DFT results

- CdZnSn2O6 (space group R3): HSE06@PBE calculated band gap E_g 2.91 eV
- rhombohedral Mg₂GeSiO₆ (space group #146), +1% biaxial strain in the (0001) plane, other dimensions held: DFT (r2SCAN) calculated band gap E_g 5.11 eV
- In2Al2SbPAs2 (space group P1), P1 order with 56% unlike pairs: HSE06@PBE calculated band gap E_g 1.11 eV
- hexagonal MoSSe (space group #187), +1% uniaxial strain along [0001]: DFT (LDA) calculated band gap E_g 0.76 eV [experiment: MoSSe (P3m1): band gap 1.96 eV (film, 1 layer, 13 K, scanning tunnelling spectroscopy)]
- monoclinic GeSn₅N₈ (space group #6), +1.5% shear strain between [001] and [010]: HSE06@PBE (remark: doubtful: the cell may not be fully relaxed) calculated band gap E_g 1.21 eV
- cubic LiBaTiBiO₆ (space group #216), at 12 GPa: revPBE calculated band gap E_g 1.02 eV
- 4H-SiC (space group #186), at 10 GPa: DFT (PBE) calculated band gap E_g 2.23 eV [experiment: SiC (4H, P63mc) at ambient pressure: band gap 3.26 eV (indirect)]
- tetragonal GaInN₂ (space group #115), at 1.5 GPa: DFT (r2SCAN) calculated band gap E_g 0.68 eV [experiment: In0.5Ga0.5N (alloy, wurtzite, P63mc): band gap 1.75 eV (film, 295 K, optical absorption)]
- orthorhombic KLaTi₂O₆ (space group #38), -2% uniaxial strain along [001]: PBEsol+U calculated band gap E_g 2.16 eV
- HgBe3S2Se2 (space group Pmm2), -2% biaxial strain in the (010) plane: HSE06@PBE calculated band gap E_g 2.32 eV
- cubic SrSnO₃ (space group #221), on the lattice of SrTiO3: hybrid DFT (HSE06) calculated band gap E_g 5.06 eV [experiment: unstrained SrSnO3 (Pnma): band gap 4.1 eV]
- rock-salt SrO, at 5 GPa: DFT (r2SCAN) calculated band gap E_g 3.72 eV [experiment: SrO (rock-salt, Fm-3m) at ambient pressure: band gap 5.9 eV]
- Sb₂S₃, nanosheet: HSE06@PBE calculated band gap E_g 1.93 eV
- trigonal In₄Al₂P₃Sb₃ (space group #156), +2.25% uniaxial strain along [0001], other dimensions held: DFT (PBEsol) calculated band gap E_g 0.00 eV
- trigonal Co₃NiSiSn (space group #156): DFT (PBEsol) calculated band gap E_g 0.00 eV
- wurtzite AlN, +2.4% uniaxial strain along [0001]: PBE+D3(BJ) calculated band gap E_g 4.29 eV [experiment: unstrained AlN (adamantine, P63mc): band gap 6.2 eV (300 K)]
- monoclinic ZnV₂O₆ (space group #5), +0.5% uniaxial strain along [001]: DFT (PBEsol) calculated band gap E_g 2.51 eV [experiment: ZnV2O6 (C2): optical gap 2.09 eV (from a Tauc plot for an indirect gap, at an unstated temperature, by diffuse reflectance, on a powder)]
- MgCdSn2O6 (space group R3), +1.5% biaxial strain in the (10-10) plane: PBE+D3(BJ) calculated band gap E_g 1.73 eV
- Rb2PdC2 (space group P-3m1): GW (G0W0@PBE) calculated band gap E_g 2.19 eV [experiment: optical gap 2.77 eV (at the absorption edge's inflection point, at an unstated temperature, by diffuse reflectance, on a powder)]
- trigonal InGaAlP₃ (space group #156): HSE06@PBE calculated band gap E_g 1.78 eV
- Cr2SeTe (space group P4mm), +0.8% uniaxial strain along [100]: rev-vdW-DF2 calculated band gap E_g 0.00 eV
- PdNb₂S₆, nanosheet, +1.2% biaxial strain in its plane: DFT (PBE) calculated band gap E_g 0.00 eV
- YInAlN3 (space group Imm2), at 16 GPa: HSE06@PBE calculated band gap E_g 2.93 eV
- cubic SrTiO3 (space group Pm-3m): DFT (r2SCAN) calculated band gap E_g 2.26 eV [experiment: band gap 3.1 eV (powder, diffuse reflectance)]